CdCl2, sheet by LDA → E_vac − E_CBM 4.29 eV
Nb2S5 in I4/mmm, no. 139 by SevenNet-0 (machine-learned potential) → lowest zone-center optical phonon frequency (negative if imaginary) -93.35 cm⁻¹
Zn2Cd3Sn3O8 in P4mm, no. 99, at 4 GPa by PBE+D3(BJ) → calculated density 7.345 g/cm³, mean nearest-neighbour (NN) spacing 2.158 Å, shortest Sn–neighbor distance in the first coordination shell 2.134 Å, first-shell Sn bond distance (max.) 2.285 Å, relative volume variation -16.30 %
ordered Zr0.5Ti0.5N in R-3m, no. 166 by GGA-PBE → electronic DOS in a window of about ±0.2 eV centered on the Fermi energy 0.406 states/eV per atom, mean carrier speed at the Fermi energy 6.610 10⁵ m/s, ΔE (vs. P2/m phase) -6.36 meV atom⁻¹
ordered Ga0.5Al0.5N in P3m1, no. 156, P3m1 order with 50% unlike pairs by GGA-PBEsol → calculated bandgap 2.84 eV
Li12TeMoN8 in P-4m2, no. 115 by GGA-PBEsol → calculated density 3.192 g/cm³, mean nearest-neighbour (NN) spacing 1.982 Å, unit cell dimension a 6.685 Å, unit-cell parameter c 4.876 Å, average Te-site bond length (4 nearest neighbors) 1.952 Å
SrHfCu8Ge2 in Cmmm, no. 65, -2.4% biaxial strain in the (010) plane by PET-OMAD-S (machine-learned potential) → volume 14.1 A^3/atom
Al2SeS in R3m, R3m order with 33% unlike pairs by PET-OMAD-S+D3(BJ) (machine-learned potential) → volume 21.8 A^3/atom
HfZrCrN3 in P3m1, no. 156 by r2SCAN+rVV10 → electronic DOS in a window of about ±0.4 eV centered on the Fermi energy 0.290 states/eV per atom, highest spin magnetic moment among all atomic sites 2.578 Bohr magnetons
Bi2FeAlO6 in Pmm2, no. 25, +2% biaxial strain in the (001) plane by HSE06 (remark: not the ground state) → calculated bandgap 3.03 eV
cubic PbTiO3 in Pm-3m, started as Pmmm by GGA-PBE → ΔE (vs. Pm-3m phase) -0.01 meV atom⁻¹
TiRuO3 in R3c, no. 161, -1% uniaxial strain along [0001] by MACE-MPA-0 (machine-learned potential) → volume 10.4 A^3/atom
AuCu I, at 3 GPa by EAM (force field) (remark: doubtful: it relaxed to a cell whose proportions differ from the given one's by over 8%) → volume 13.9 A^3/atom; vs measured: AuCu (P4/mmm) at ambient pressure: volume 14.39 Å³/atom (diffraction)
CuFe2Se4 in Fd-3m, no. 227 by HSE03 → highest spin magnetic moment among all atomic sites 1.147 Bohr magnetons
La2Pd2GaAs in Imm2, on the lattice of La2Ni2GaAs by optB88-vdW → electronic DOS in a window of about ±0.2 eV centered on the Fermi energy 0.529 states/eV per atom
ferrous selenide in P63mc, no. 186 by rev-vdW-DF2 → ΔH_f 0.07 eV atom⁻¹; vs measured: FeSe (P4/nmm): formation enthalpy -0.39 eV/atom (298 K)
GaAlAsSb in R3m, no. 160 by GGA-PBE → volume 26.7 A^3/atom
SrSc2HfO6 in Imm2, no. 44, +1.5% biaxial strain in the (001) plane by MACE-MPA-0+D3(BJ) (machine-learned potential) → strain energy E_s 3.647 meV atom⁻¹, average in-plane stress (tensile positive) 2.984 GPa
AgGaSeS in I212121, no. 24, -3% biaxial strain in the (001) plane, other dimensions held by GLLB-SC → conduction-band effective mass 0.15 m₀
orthorhombic zinc germanium dinitride, -1% biaxial strain in the (100) plane by PBE+U → calculated bandgap 2.07 eV; vs measured: unstrained ZnGeN2 (Pna21): band gap 3.4 eV (direct)
Sn3PtS6Se2 in Cm by PET-MAD-S 1.6+D3(BJ) (machine-learned potential) → polycrystalline shear modulus in the Voigt-Reuss-Hill approximation 24.48 GPa, Hill-averaged Young's modulus 61.42 GPa, polycrystalline Poisson's ratio ν (Hill average) 0.254
ordered Sn0.25Si0.25Ge0.5 in P3m1, no. 156, +2% biaxial strain in the (0001) plane by GGA-PBE → electronic DOS in a window of about ±0.2 eV centered on the Fermi energy 0.076 states/eV per atom, strain energy E_s 8.112 meV atom⁻¹, average in-plane stress (tensile positive) 2.526 GPa
Na2CuF4 in P21/c, no. 14 by PBE+U (remark: doubtful) → directionally averaged hole effective mass (harmonic mean) 3.828 m₀
CdAl2SnO6 in P-6m2, no. 187 by r²SCAN → calculated density 5.164 g/cm³, mean nearest-neighbour (NN) spacing 1.985 Å, unit cell dimension a 3.357 Å, unit-cell parameter c 12.56 Å, average Al-site bond length (6 nearest neighbors) 2.132 Å
ordered AlAs0.5Sb0.5 in P3m1, no. 156 by LDA → conduction-band effective mass 0.11 m₀
HfCrN2 in P-6m2, no. 187, on the lattice of HfTiN2 by GGA-PBEsol → mean nearest-neighbour (NN) spacing 2.161 Å, average Cr-site bond length (6 nearest neighbors) 2.138 Å
W in Im-3m by r²SCAN → c44 147.1 GPa, polycrystalline Poisson's ratio ν (Hill average) 0.294, longitudinal acoustic velocity (polycrystalline average) 5.290 km/s, speed of sound (shear waves, polycrystal) 2.860 km/s, Debye temperature from elastic wave velocities 379.4 K; vs measured: C44 151.4 GPa (single crystal), Poisson's ratio 0.284 (bcc), longitudinal speed of sound 5.41 km/s (bulk (plate) velocity, drawn), transverse speed of sound 2.9092 km/s, Debye temperature 315 K (calorimetric, fit at T near theta/2)
Ag3In in P-3m1, no. 164 by GGA-PBEsol → volume 18.2 A^3/atom; vs measured: Ag3In (Pm-3m): volume 17.79 Å³/atom (diffraction)
BaH2 in Fm-3m by TPSS (remark: doubtful: it includes the strain energy of another functional's geometry) → ΔE (vs. P63/mmc phase) 22.37 meV atom⁻¹
B2 YRh in Pm-3m, no. 221, -1.5% uniaxial strain along [001] by GGA-PBEsol (remark: without LO-TO splitting) → highest-frequency Γ mode without LO–TO splitting 148 cm⁻¹
InGa3Se3S in P3m1, no. 156 by PET-MAD-S 1.6+D3(BJ) (machine-learned potential) → polycrystalline shear modulus in the Voigt-Reuss-Hill approximation 19.67 GPa, Hill-averaged Young's modulus 49.36 GPa, c11 92.98 GPa, c12 26.95 GPa, c13 11.94 GPa, c33 42.10 GPa
ordered Sn0.5Ge0.5 in F-43m, no. 216, +1.5% biaxial strain in the (001) plane by PET-OMAD-S (machine-learned potential) → strain energy E_s 2.630 meV atom⁻¹, average in-plane stress (tensile positive) 0.973 GPa